DFT results

According to HSE06+D3, monoclinic yttrium bromide (YBr₃) (space group C2/m) has a volume of 36.6 Å³/atom.
At the PBEsol level, 2H-CuAlO2 (space group P63/mmc) (-3.6% biaxial strain in the (11-20) plane) shows an energy relative to the unstrained cell of 42.12 meV/atom and a mean in-plane stress, positive in tension of -19.89 GPa.
At the GLLB-SC level, gamma-gallium selenide (space group R3m) (sheared by +3% between the [112̄0] and [11̄00] axes) shows a calculated band gap of 1.82 eV. When unstrained GaSe (R3m) is measured, the band gap is 2.0 eV.
According to MACE-MPA-0 (machine-learned potential), tetragonal LiBaScP₂ (space group I4̄m2) (remark: without LO-TO splitting) has a highest zone-center phonon frequency of 370 cm-1.
According to LDA, trigonal GeAlSbSe (space group P3m1) has a hole mass (harmonic mean over directions) of 0.189 m_e, a shear modulus (Hill average) of 18.00 GPa, a Young's modulus (Hill average) of 44.97 GPa, an elastic constant C11 of 97.38 GPa and an elastic constant C12 of 23.19 GPa.
At the PBEsol level, BeZn5S4Te2 (space group Cm) shows a bulk modulus of 67 GPa.
At the r²SCAN level, KAcSeTe (space group R3m) (remark: without LO-TO splitting) shows a highest zone-center phonon frequency of 138 cm-1.
At the PBEsol level, orthorhombic LaYPtCu (space group Amm2) shows a bulk modulus of 81 GPa.
At the PET-OMAD-S (machine-learned potential) level, Cu3Au-type Ni₃Sn (+1.6% strain along [001], no Poisson relaxation) shows an energy relative to the unstrained cell of 2.483 meV/atom and a uniaxial stress, positive in tension of 4.021 GPa.
According to MACE-MPA-0 (machine-learned potential), trigonal HgZn₃STe₃ (space group P3m1) ((101̄0) plane strained biaxially by +1.6%) has a volume of 29.7 Å³/atom.
According to PBEsol+D3(BJ), H5NI2 (space group Imm2) has a volume of 17.7 Å³/atom.
At the TASK level, orthorhombic Sr₂MgSb₂ (space group Cmc2₁) shows a calculated smallest direct gap of 2.135 eV.
At the PBEsol level, orthorhombic YRuCu (space group Imma) ((001) plane strained biaxially by -2%) (remark: without LO-TO splitting) shows a highest zone-center phonon frequency of 279 cm-1.
At the optPBE-vdW level, tetragonal HfZrSi₂As₂ (space group P4mm) shows a formation energy of -0.69 eV/atom.
At the LDA level, monoclinic GePb₄C (space group Cm) shows a volume of 27.0 Å³/atom.
At the r2SCAN+D4 level, tetradymite-type Bi2Te2Se (space group R-3m) (+5.4% shear strain between [11-20] and [1-100]) shows an energy relative to the unstrained cell of 8.282 meV/atom and a shear stress of 1.473 GPa.
According to SOGGA, rhombohedral Ca₃W₂O₉ (space group R3̄m) (remark: doubtful) has a hole mass (harmonic mean over directions) of 1.337 m_e.
According to vdW-DF2, monoclinic ZrTaC (space group P2₁/m) has a formation energy of -0.56 eV/atom.
At the MACE-MPA-0 (machine-learned potential) level, tetragonal BaCaNi₂Si₂ (space group P4mm) shows a volume of 22.9 Å³/atom.
According to vdW-DF-cx, cubic RbLiO (space group F4̄3m) has a mean electron effective mass of 0.40 m_e.
At the r²SCAN level, hexagonal LaZnGe (space group P6/mmm) shows a resistivity times mean free path, ρλ (along c) of 15.93 10⁻¹⁶ Ω m².
According to mBEEF, orthorhombic ordered Ba₀.₇₅Sr₀.₂₅ (space group Pmm2) has a formation energy of 0.02 eV/atom.
According to HSE12+SOC, ZrNi4Cu (space group F-43m) has a calculated band gap of 0.00 eV.
According to r2SCAN+rVV10, monoclinic SnTiSe₂Te₂ (space group P2/m) has a lowest optical phonon at the zone centre (negative if imaginary) of 47.90 cm⁻¹.